First-principles data

We ran WC on monoclinic ordered In$_{0.25}$Al$_{0.75}$As$_{0.5}$Sb$_{0.25}$P$_{0.25}$ (Pm, No. 6) (remark: doubtful: it includes the strain energy of another functional's geometry) and found that its formation enthalpy is -0.30 eV per atom.
When MoTi (Pm-3m) is calculated with HSEsol (remark: without LO-TO splitting), the highest Γ-point phonon frequency is 253 cm-1.
When tetragonal SrMgAu$_{2}$Sn (I-4m2, No. 119) is calculated with HISS, the density of states within about 0.2 eV of the Fermi energy is 0.411 states/eV per atom.
We ran DFT-r2SCAN on orthorhombic dicobalt carbide (Pnnm, No. 58) and found that its lowest zone-center optical phonon frequency (negative if imaginary) is 137.9 cm-1.
We ran PET-OMAD-S (machine-learned potential) on orthorhombic ordered Cs$_{0.25}$K$_{0.75}$Cl (Cmmm, No. 65) (under biaxial strain of +4.5% in the (010) plane) and found that its strain energy is 14.57 meV/atom and its ⟨σ$_{∥}$⟩ (tension positive) is 1.332 GPa.
We ran DFT-PBEsol on orthorhombic YScN$_{2}$ (Pmmn, No. 59) ((001) biaxial strain, ε$_{∥}$ = +1.5%, ε$_{⊥}$ = 0) and found that its strain energy is 7.629 meV/atom and its ⟨σ$_{∥}$⟩ (tension positive) is 6.529 GPa.
When cubic ordered Cd$_{0.25}$Zn$_{0.75}$O (P-43m, No. 215) is calculated with HLE17, the electron effective mass is 0.25 mₑ.
When cubic V$_{6}$IrAu (Pm-3, No. 200) is calculated with PBEsol+DMFT, the calculated E$_{g}$ is 0.00 eV.
When tetragonal ZrVBi (I4/mmm, No. 139) is calculated with DFT-r2SCAN, the magnetic moment is 0.25 Bohr magnetons per atom.
We ran DFT-HSE06 on tetragonal Ca$_{3}$MgAg$_{2}$ (P4/mmm, No. 123) and found that its volume per atom is 28.1 A^3/atom.
We ran PET-MAD-S 1.6 (machine-learned potential) on D023 Pd$_{3}$In ((100) biaxial strain, ε$_{∥}$ = +2%, ε$_{⊥}$ = 0) (remark: without LO-TO splitting) and found that its highest Γ-point phonon frequency is 176 cm-1.
When In2Al2AsBi3 (P-4m2) is calculated with DFT-PBEsol, the volume per atom is 32.2 A^3/atom.
When tetragonal ordered Sc$_{0.5}$Al$_{0.5}$N (P-4m2, No. 115) (P = 8 GPa) is calculated with DFT-PBEsol, the calculated E$_{g}$^dir is 2.850 eV.
When tetragonal MgScNO (P4/mmm, No. 123) is calculated with PET-OMAD-S (machine-learned potential) (remark: without LO-TO splitting), the highest Γ-point phonon frequency is 547 cm-1.
We ran HISS on CdHg2S3 (Imm2) (on the lattice of MgHg2S3) and found that its calculated E$_{g}$^dir is 1.410 eV.
We ran CHGNet 0.3.0 (machine-learned potential) on AgPbSeF (P4/nmm) (-1% biaxial strain in the (001) plane) and found that its strain energy is 0.693 meV/atom and its ⟨σ$_{∥}$⟩ (tension positive) is -0.505 GPa.
We ran PET-OMAD-S (machine-learned potential) on γ-trigermanium tetranitride (+1% uniaxial deformation along [001]) and found that its volume per atom is 10.0 A^3/atom.
Measurements on unstrained NbN (P-6m2) find a volume of 10.44 Å³/atom (diffraction). We ran PET-OMat-S (machine-learned potential) on WC-type NbN (P-6m2) (-1% uniaxial strain along [11-20]) and found that its volume per atom is 11.0 A^3/atom.
We ran EAM (force field) on tetragonal Ta$_{2}$WNi (P4/mmm, No. 123) (remark: without LO-TO splitting) and found that its highest Γ-point phonon frequency is 214 cm-1.
When hexagonal ScNiZn$_{4}$ (P-6m2, No. 187) is calculated with DFT-PBEsol, the volume per atom is 14.6 A^3/atom.
We ran MS1 on monoclinic vanadium tetraphosphide (C2/c, No. 15) (under biaxial strain of -0.8% in the (100) plane) and found that its density of states within about 0.2 eV of the Fermi energy is 0.451 states/eV per atom.
We ran DFT-HSE06 on ScInAl2N4 (P2/m) (at 4 GPa) and found that its calculated E$_{g}$^dir is 3.174 eV.
When orthorhombic CsKAuAs (Ama2, No. 40) is calculated with SCAN+rVV10, the volume per atom is 32.9 A^3/atom.
We ran SevenNet-0 (machine-learned potential) on hexagonal ZnNi$_{2}$In (P6$_{3}$/mmc, No. 194) and found that its bulk modulus B$_{0}$ is 121 GPa.
When tetragonal AgInAl$_{3}$ (I4mm, No. 107) is calculated with DFT (LDA), the volume per atom is 18.8 A^3/atom.
We ran MACE-MPA-0 (machine-learned potential) on hexagonal TaAlB$_{4}$ (P6/mmm, No. 191) and found that its C$_{44}$ is 73.63 GPa, its Voigt-Reuss-Hill Poisson ratio ν$_{VRH}$ is 0.304, its v$_{L}$ (polycrystal) is 7.285 km/s, its isotropic aggregate V$_{S}$ is 3.863 km/s and its θ$_{D}$ from elastic constants is 623.2 K.
We ran DFT-PBEsol on tetragonal ZrTa$_{2}$Mo (P4/mmm, No. 123) and found that its θ$_{D}$ from elastic constants is 236.2 K.
When TiAuAl (P-6m2) is calculated with DFT-PBEsol, the θ$_{D}$ from elastic constants is 352.2 K.
When trigonal La$_{3}$LuO$_{6}$ (P3m1, No. 156) is calculated with DFT-HSE06, the calculated E$_{g}$^dir is 5.471 eV.
We ran PBEsol+DMFT on cubic Ti$_{3}$GaB (Pm-3m, No. 221) and found that its calculated E$_{g}$ is 0.00 eV.
When rhombohedral V$_{4}$Mo (R-3m, No. 166) is calculated with PET-OMAD-S (machine-learned potential), the formation enthalpy is -0.07 eV per atom.
We ran DFT-r2SCAN on orthorhombic ordered Ba$_{2}$InAl$_{0.5}$Ga$_{0.5}$O$_{5}$ (Imm2, No. 44) and found that its average ε$_{∞}$ is 3.853 and its orientationally averaged refractive index in the long-wavelength limit is 1.963.